Calculated properties

HSE06 hybrid DFT run on HfPd2In, (110) slab, thickness ~10 Å, Sn replacing the outermost In atoms finished: calculated band gap = 0.00 eV
PET-OMat-S (machine-learned potential) run on monoclinic ordered InAs0.25Sb0.75 (space group Pm), neutral Sb_i defect, 32-atom supercell, referenced to the pure elements finished: defect formation energy = 1.89 eV
DFT (PBEsol) run on Hg2ZnSe3 (space group P3m1), (11-20) surface, 10.5 Å film finished: electron affinity = 4.73 eV
HSE12 run on baddeleyite-type hafnium oxide (110), film thickness 7.2 Å (remark: doubtful: it includes the strain energy of another functional's geometry) finished: surface energy = 1.46 J/m2
DFT (PBEsol) run on orthorhombic MnFe5Al6 (010) (space group Cmmm), film thickness 6.1 Å finished: mean distance to the nearest neighbour = 2.444 Å, distance between the film's outermost nuclei = 4.351 Å, shortest distance between two atoms = 2.416 Å
rev-vdW-DF2 run on CuO2 (space group R-3m), sheet, 1 layer finished: calculated band gap = 0.00 eV
r²SCAN+rVV10 run on tetragonal La3Cu4P4O2 (101) (space group I4/mmm), film thickness 11.8 Å finished: calculated band gap = 0.00 eV
r²SCAN+D3(BJ)-ATM run on KAg2VO4 (space group I-42m), (100) surface, 14.5 Å film finished: calculated smallest direct gap = 1.327 eV
DFT-LDA run on In4Al2P5Sb (space group P1), neutral Al-on-In antisite (site 4 of 4), 48-atom cell, from the pure elements (remark: doubtful: it includes the strain energy of another functional's geometry) finished: defect formation energy = -0.56 eV
HSE06 hybrid DFT run on tetragonal SrScPt2In (space group I-4m2), Nb_Sc defect, 1 in every 5 substituted finished: density of states within about 0.4 eV of the Fermi level = 0.529 states/eV per atom
OFR2 run on B1 zirconium nitride finished: energy of formation = -1.99 eV/atom; vs experiment: formation enthalpy = -1.891 eV/atom (NaCl type, 298 K)
rVV10 run on orthorhombic ordered WS0.5Se1.5 (space group Pmm2), neutral V_W defect (site 3 of 4), 24-atom supercell, referenced to the pure elements (remark: doubtful) finished: defect formation energy = 4.62 eV
r2SCAN meta-GGA run on hexagonal ScOsGe (space group P-62m) finished: lattice constant a = 6.969 Å, lattice constant c = 3.437 Å; vs experiment: a = 6.928 Å
DFT-LDA run on IrTe5 (space group C2/m), (010) surface, 6.1 Å film (remark: doubtful: it includes the strain energy of another functional's geometry) finished: surface energy = 0.67 J/m2
DFT-LDA run on monoclinic Zr2TiS4Se2 (space group Cm), 2D slab, number of layers: 1 (remark: doubtful: it includes the strain energy of another functional's geometry) finished: energy of formation = -1.40 eV/atom
DFT-LDA run on rhombohedral NbV2B6 (space group R-3m) (remark: doubtful: it includes the strain energy of another functional's geometry) finished: energy of mixing from VB2 and NbB2 in the P6/mmm structure = 41.61 meV/atom
PET-MAD-S 1.6 (machine-learned potential) run on famatinite-type Cu3AsSe4, Ir_Cu defect (site 2 of 2), 1 in every 12 substituted finished: substitution energy = 1.23 eV
r2SCAN meta-GGA run on BaAu4As2, (100) film, about 12 Å thick (on the ordered crystal's own axes), with Cu for the outermost Au finished: work function = 4.57 eV
HSE06 hybrid DFT run on Co5NiGa6, (010) film, about 12 Å thick ({110} on the underlying cubic axes) finished: net moment = 0.62 μB/atom
rVV10 run on rhombohedral ordered Hf0.25Zr0.75Se2 (space group R-3m), 2D slab, number of layers: 1 finished: calculated smallest direct gap = 0.506 eV
r2SCAN meta-GGA run on cubic HfPdZn2 (space group F-43m) finished: lattice constant a = 6.315 Å
vdW-DF run on tetragonal WPtCu (100) (space group P4/nmm), film thickness 4.1 Å (remark: doubtful: it includes the strain energy of another functional's geometry) finished: surface energy = 2.21 J/m2
MACE-MPA-0+D3(BJ) (machine-learned potential) run on Ge3AsP2 (space group C2/m), sheet, 1 layer finished: energy of formation = 0.10 eV/atom
DFT (PBEsol) run on Mn5Si3-type pentaniobium trisilicide, Ga_Si defect, 1 in every 12 substituted finished: density of states within about 0.4 eV of the Fermi level = 0.661 states/eV per atom